Calculated properties

Crystal, Space group, Case, Method, Remark, Result, experiment
ScAsTe, P4/nmm, -, r²SCAN, -, ΔHf -1.08 eV/atom, -
MnFe4Ge6, C2, -, r²SCAN, -, mean atomic volume 15.0 Å3/atom, -
AsP, R3m, -, r2SCAN+rVV10, -, ΔHf 0.10 eV/atom, -
Na4OBr2, I4/mmm, -, r²SCAN, -, mean atomic volume 21.3 Å3/atom, volume 21.77 Å³/atom (diffraction)
Fe4AlSi3, R3, -, r²SCAN, -, theoretical band gap 0.00 eV, -
YMoN3, R3c, -, HSE06, -, theoretical band gap 2.13 eV, -
SnF4, I4/mmm, -, the RPA on formation and cohesion (on r2SCAN's orbitals), from white Sn, formation energy in the random phase approximation -2.54 eV/atom, formation enthalpy -1188 kJ/mol (298.15 K)
Fe4Ni5Zn, Pmmm, -, r²SCAN, -, theoretical band gap 0.00 eV, -
Li2MgZnN2, R3m, -, the RPA on the volume (on r2SCAN's orbitals), -, V0 (RPA) 9.93 Å3/atom, -
La12Co6Te, Im-3, -, r²SCAN, -, mean atomic volume 28.4 Å3/atom, -
Sr3SiO, Pnma, -, r²SCAN, -, mean atomic volume 25.6 Å3/atom, volume 25.54 Å³/atom (diffraction)
half-Heusler YPdSb, F-43m, -, r2SCAN+rVV10, -, ρ_calc 7.50 g/cm3; energy above the lowest-energy combination of other phases -130 meV atom⁻¹; atomization energy per atom 5.10 eV/atom, -
Ti2Sn3, Cmce, (021) surface plane, r²SCAN, -, E_surf 1.15 J m⁻², -
α-AgGaO2, R-3m, -, r2SCAN+rVV10, -, bulk modulus B0 166 GPa, "bulk modulus 172 GPa (delafossite, powder, high-pressure X-ray diffraction)"
Nb4FeP, P4/mcc, "(100) surface plane, without spin polarization", PBEsol, -, workfunction 4.20 eV, -
CaNiGeN, P4/nmm, -, anisotropic Eliashberg theory in r2SCAN, -, anisotropic Migdal–Eliashberg critical temperature Tc calculated with r²SCAN 0.0 K, -
NiSb2, Pnnm, -, PBEsol+DMFT at 600 K with a fixed double counting, -, "proportion of states on the magnetic ions at the poorer edge of the DMFT band gap, defined as 0 if the gap is absent or set by a broad band 0.00 %", -
CsNa2Sb, Pmmn, -, HSE06, -, theoretical band gap 1.01 eV, -
Cu4MnSe4, I-42m, -, the RPA on formation and cohesion (on r2SCAN's orbitals), -, E_coh (RPA) 3.10 eV/atom, -
Sr2SF2, P-3m1, -, "diffusion Monte Carlo on cohesion (with LDA's fixed nodes, against r2SCAN)", -, ΔE_coh (DMC − DFT) 0.02 eV/atom, -
orthorhombic ZnSnN2, Pna21, -, r2SCAN+rVV10, -, shear modulus of elasticity 69 GPa; Young's modulus E 181 GPa, -
Ti3Nb2MoB4, Amm2, -, r²SCAN, -, mean atomic volume 11.8 Å3/atom, -
half-Heusler TiCoSb, F-43m, -, HSE06, -, theoretical min. direct gap 2.39 eV, -
LiMnFeO4, Imma, -, r2SCAN+U, -, bulk modulus B0 133 GPa, -
Sc4Te5Se, C2/m, -, HSE06, -, theoretical min. direct gap 1.20 eV, -
AgCuGa2Te2Se2, C2, -, r2SCAN+rVV10, -, gravimetric O2 uptake in the first step 3.3 %, -
Mg3PtAg2, P-3m1, compare: mixture, LDA, -, DFT-LDA atomic volume 16.16 Å3/atom; E_form calculated within the LDA -0.477 eV/atom, -
Y2CoC, Cmcm, -, r²SCAN, -, ρ_calc 5.46 g/cm3; energy above the lowest-energy combination of other phases 165 meV atom⁻¹; atomization energy per atom 5.32 eV/atom; electronic density of states at the Fermi level N(EF) 0.63 per eV per atom, -
CoGa2Al6, P-62m, -, r²SCAN, -, ΔHf -0.12 eV/atom, -
TiFe6Ge6, P6/mmm, -, r²SCAN, -, shear modulus of elasticity 89 GPa; Young's modulus E 222 GPa, -
HfVI6, P-31m, "u: 5.0, double counting: following, bands: pbesol, kelvin: 600", PBEsol+DMFT at 600 K with U = 5 eV, -, "proportion of states on the magnetic ions at the poorer edge of the DMFT band gap, defined as 0 if the gap is absent or set by a broad band 46 %", -
MgCdZn2S4, I-42m, -, r²SCAN, -, ΔHf -1.09 eV/atom, -